DFT results

PBEsol gives HfTiV2O8 (Cm) a formation energy of -2.82 eV/atom.
As measured, Zr (Im-3m) has a volume of 23.72 Å³/atom (diffraction). r²SCAN predicts that Zr (Fm-3m) has a volume of 23.3 Å³/atom.
optB88-vdW predicts that hexagonal B2NP (P-6m2) has an elastic constant C13 of 2.96 GPa, an elastic constant C33 of 34.10 GPa and an elastic constant C44 of 9.33 GPa.
r²SCAN gives Th2N2S (I4/mmm) (remark: doubtful) a hole mass (harmonic mean over directions) of 0.911 m_e.
Measurements on unstrained KTa0.5Nb0.5O3 (alloy) find a band gap of 3.6 eV. HSE06 predicts that K2TaNbO6 (R3m) (+1.5% biaxial strain in the (0001) plane) has a calculated band gap of 3.68 eV.
HSE06@PBE gives monoclinic Sn2Ge2SeTe3 (Cm) a calculated smallest direct gap of 0.719 eV.
PBEsol predicts that tetragonal PbAl2SnO6 (I-42m) has a mean electron effective mass of 0.64 m_e.
r²SCAN predicts that orthorhombic SnHgSTe (Pmm2) has a density of 7.022 g/cm³, a mean distance to the nearest neighbour of 2.746 Å, a lattice constant a of 4.380 Å, a lattice constant b of 5.566 Å, a lattice constant c of 4.647 Å and a mean distance from the Sn site to its 6 nearest neighbours of 3.060 Å.
r²SCAN predicts that orthorhombic TaNb3As2P2 (Pmm2) has a volume of 16.7 Å³/atom.
EAM (force field) predicts that trigonal Ag2CoAl (P3m1) (under 2.5 GPa pressure) has a volume of 15.2 Å³/atom.
PET-MAD-S 1.6 (machine-learned potential) gives tetragonal W3MoO12 (P4/mmm) (-1% [100] uniaxial strain) an energy relative to the unstrained cell of 2.419 meV/atom and a uniaxial stress, positive in tension of -5.860 GPa.
WC gives a two-dimensional (2D) nanosheet of TiVO4 a work function of 6.26 eV.
LDA gives trigonal Ti2Se3Te (P-3m1) (lattice fixed to that of Hf2Se3Te) (remark: doubtful) a density of states within about 0.4 eV of the Fermi level of 0.436 states/eV per atom.
LDA gives trigonal GaAl2As3 (P3m1) (+0.8% [1-100] uniaxial strain) a mean electron effective mass of 0.08 m_e.
PET-OMat-S (machine-learned potential) predicts that rhombohedral NaLiNb2O6 (R3) has a volume of 12.6 Å³/atom.
RPBE gives tetragonal CoNiIn2 (P4/mmm) (under biaxial strain of -2.4% in the (001) plane) a density of states within about 0.2 eV of the Fermi level of 0.600 states/eV per atom, a mean Fermi velocity of 4.467 10⁵ m/s, a spin polarisation near the Fermi level of -13.68 %, a largest spin moment on one atom of 0.740 μB, an energy relative to the unstrained cell of 7.254 meV/atom and a mean in-plane stress, positive in tension of -2.460 GPa.
MACE-MPA-0 (machine-learned potential) predicts that rhombohedral BaZnSeTe (R3m) has a volume of 30.8 Å³/atom.
GFN1-xTB (tight binding) gives hexagonal NbMoS2Se2 (P-6m2) (under biaxial strain of +3% in the (0001) plane) (remark: doubtful: it relaxed to a cell whose proportions differ from the given one's by over 8%) a density of states within about 0.2 eV of the Fermi level of 0.871 states/eV per atom, an energy relative to the unstrained cell of 14.71 meV/atom and a mean in-plane stress, positive in tension of 4.136 GPa.
GW (G₀W₀@PBE) predicts that rhombohedral PbHgS2 (R3m) has a calculated band gap of 0.75 eV.
PBE gives monoclinic Mg3Zn5O8 (Pm) a formation energy of -1.87 eV/atom.
PBE predicts that tetragonal barium aluminum tantalate (P4/mmm) has a lattice constant a of 4.032 Å, a lattice constant c of 8.090 Å, a density of 7.303 g/cm³ and a mean distance to the nearest neighbour of 2.148 Å.
PBE gives rhombohedral RhCo (R-3m) (under biaxial strain of +3.6% in the (11-20) plane) a strain normal to the (11-20) plane of -1.884 %.
AM05+U predicts that cubic Ag3NbS4 (P-43m) has a volume of 26.5 Å³/atom.
PBE+D3(BJ) predicts that tetragonal RbPb2I5 (I4/mcm) (under biaxial strain of +2.25% in the (110) plane) has a volume of 40.4 Å³/atom.
As measured, unstrained PbTiO3 (tetragonal perovskite, P4mm) has a highest zone-centre phonon of 626.8 cm⁻¹ (ceramic, 300 K, unpolarised Raman). PBEsol gives tetragonal PbTiO3 (P4mm) (+1.5% biaxial strain in the (100) plane) (remark: without LO-TO splitting) a highest zone-center phonon frequency of 679 cm-1.
PBEsol predicts that hcp Fe (P63/mmc) (remark: without LO-TO splitting) has a highest zone-center phonon frequency of 341 cm-1.
SevenNet-0 (machine-learned potential) gives cubic Zr3Sn (Fm-3m) (uniaxial strain ∥ [111]: +4.5%, transverse dimensions constant) an energy relative to the unstrained cell of 18.39 meV/atom and a uniaxial stress, positive in tension of 5.441 GPa.
rev-vdW-DF2 predicts that trigonal Mo2STe3 (P-3m1) (under biaxial strain of -2.25% in the (0001) plane) has a calculated band gap of 0.00 eV.
PBEsol gives TaRuAgCo (Pmmm) a density of 13.23 g/cm³, a mean distance to the nearest neighbour of 2.639 Å, a lattice constant a of 3.557 Å, a lattice constant b of 3.899 Å, a lattice constant c of 4.061 Å and a mean distance from the Ag site to its 12 nearest neighbours of 2.718 Å.
HSEsol predicts that trigonal Ge2Sc2Te5 (P-3m1) has a calculated smallest direct gap of 1.042 eV.
rev-vdW-DF2 gives orthorhombic WZrSe4 (Pmn2_1) a density of states within about 0.4 eV of the Fermi level of 0.545 states/eV per atom.
HSE06@PBE predicts that orthorhombic Hf3SnO8 (Pmm2) has a calculated smallest direct gap of 4.274 eV.